Calculated properties

| compound | space group | case | method | remark | result | observed |
|---|---|---|---|---|---|---|
| alpha-BeH₂ | Ibam | - | optB88-vdW | - | elastic stiffness coefficient c33 90.7 GPa; elastic stiffness coefficient c44 32.8 GPa; elastic stiffness coefficient c66 22.9 GPa | - |
| CeRhAs | Pnma | - | r2SCAN+rVV10 | - | binding energy per atom relative to free atoms 5.65 eV per atom | - |
| K2ReH9 | P-62m | - | revPBE | - | average volume per atom 13 Å³/atom | volume 12.23 Å³/atom (diffraction) |
| BaGd2ZnO5 | Pnma | - | BLYP | - | ε_inf 4.67 | - |
| ferrite (Fe) | - | - | revPBE | - | elastic stiffness coefficient c33 260 GPa; elastic stiffness coefficient c44 90.2 GPa; elastic stiffness coefficient c66 90.2 GPa | C44 116.5 GPa (single crystal, 298 K, adiabatic) |
| KF | Fm-3m | - | r2SCANh | - | a-axis lattice constant 5.310 Å | a = 5.3 Å |
| Ba₂YGaTe₅ | Cmc2₁ | - | PBE0 | - | formation energy -1.5 eV per atom | - |
| α-AgGaO2 | R-3m | - | PET-OMAD, Reuss's bound at 300 K, on a structure that the potential relaxed and DFT didn't | - | bulk modulus 137 GPa | bulk modulus 172 GPa (delafossite, powder, high-pressure X-ray diffraction) |
| Pd3P2S8 | P-3m1 | - | vdW-DF2 | - | calculated minimum vertical gap between the valence and conduction bands 1.42 eV | - |
| Ti2GeC MAX phase | P63/mmc | - | LDA | - | a-axis lattice constant 3.029 Å; lattice parameter c 12.766 Å | a = 3.078, c = 12.934 Å (298 K) |
| YbP | Fm3̄m | - | AM05 | - | net magnetic moment μ 0.0 μ_B/atom | - |
| cubic perovskite KNiF₃ | - | - | revTPSS | - | bulk modulus 82 GPa | bulk modulus 85.07 GPa (cubic perovskite, 298 K, adiabatic, from single-crystal elastic constants, ultrasonic pulse) |
| CaTaO₂N | Pmc2₁ | - | PBE0 | - | calculated E_gap 3.5 eV | CaTaO2N (alloy, Pnma): band gap 2.48 eV (diffuse reflectance) |
| orthorhombic GdAlO₃ | - | - | BLYP | - | bulk modulus 174 GPa | bulk modulus 191 GPa (orthorhombic perovskite, single crystal, single-crystal XRD) |
| orthorhombic CsPbBr₃ | - | - | B3LYP | - | aggregate shear modulus 6.75 GPa; polycrystalline Young's modulus E 17.8 GPa; Poisson coefficient ν in the isotropic approximation 0.321; elastic stiffness coefficient c11 26.4 GPa; elastic stiffness coefficient c12 9.7 GPa; elastic stiffness coefficient c13 15.2 GPa | Young's modulus 15.8 GPa |
| alpha-CsCl | - | - | PBE | - | ε(0) 10 | static permittivity 7.2 (infrared reflectivity oscillator fit) |
| ZnS2 | Pa-3 | - | PBEsol | - | formation energy -0.4 eV per atom | - |
| Na₂Ti₂As₂O | I4/mmm | - | RPBE | - | longitudinal sound speed 5.20 km/s; shear sound velocity 3.05 km/s; Debye temp. 369 K | - |
| B32 LiIn | - | - | revPBE+D3 | - | formation energy -0.3 eV per atom | - |
| Au₂HfAl | Fm3̄m | - | SCAN | - | average volume per atom 17 Å³/atom | - |
| NaB15 | Imma | - | r2SCAN-L | - | a-axis lattice constant 5.836 Å; b-axis length 10.257 Å; lattice parameter c 8.437 Å | a = 5.847, b = 10.298, c = 8.415 Å (diffraction, on the paper's own axes) |
| Ta₃N₅ | Cmcm | - | r2SCANh | - | average volume per atom 13 Å³/atom | volume 12.82 Å³/atom (diffraction) |
| Y5Sn3 | P63/mcm | - | B3LYP | - | net magnetic moment μ 0.0 μ_B/atom | - |
| Zn₃P₂S₈ | P4̄n2 | - | rev-vdW-DF2 | - | formation energy -0.5 eV per atom | - |
| MgBr₂ | P3̄m1 | - | r2SCANh | - | a-axis lattice constant 3.853 Å; lattice parameter c 6.520 Å | a = 3.83, c = 6.27 Å (CdI2 type (C6)) |
| tetragonal KO₂ | I4/mmm | - | PBE | - | a-axis lattice constant 3.964 Å; lattice parameter c 6.764 Å | a = 5.7 Å (C11, CaC2 type, face-centred tetragonal cell) |
| tellurantimony (Sb₂Te₃) | - | - | r2SCAN+rVV10 | - | average volume per atom 33 Å³/atom | volume 31.97 Å³/atom (302 K, diffraction) |
| scheelite-type CaMoO₄ | I4₁/a | - | MS2 | - | a-axis lattice constant 5.227 Å; lattice parameter c 11.385 Å | a = 5.226, c = 11.43 Å (scheelite, 298 K, X-ray diffraction) |
| Tl₄CdI₆ | P4/mnc | - | r2SCAN+D3 | - | a-axis lattice constant 9.151 Å; lattice parameter c 9.739 Å | a = 9.229, c = 9.605 Å (293 K, diffraction) |
| Cs₂AgInCl₆ double perovskite | Fm3̄m | - | r2SCAN | - | a-axis lattice constant 10.511 Å | a = 10.481 Å (cubic double perovskite (elpasolite), powder XRD) |
| SmBiW2O9 | Pnma | on the r2SCAN structure | r2SCAN0 | 4f levels left out | calculated minimum vertical gap between the valence and conduction bands 5.54 eV | - |
| Ba₂InSbSe₅ | Cmc2₁ | - | PBE | - | a-axis lattice constant 4.342 Å; b-axis length 19.329 Å; lattice parameter c 13.306 Å | a = 4.305, b = 18.968, c = 13.034 Å (153 K, diffraction, on the paper's own axes) |